CsHIF7 in P-1, no. 2 by r²SCAN => enthalpy of formation -2.02 eV/atom
TiCu in P4mm, no. 99 by r²SCAN => enthalpy of formation -0.10 eV/atom; vs observed: TiCu (P4/nmm): formation enthalpy = -22.2 kJ/mol (powder, calorimetry)
La3Se2S in P-3m1, no. 164 by r²SCAN+rVV10 => enthalpy of formation -2.34 eV/atom
FeNi9Cu2 in P4/mmm, no. 123 by r²SCAN => enthalpy of formation -0.01 eV/atom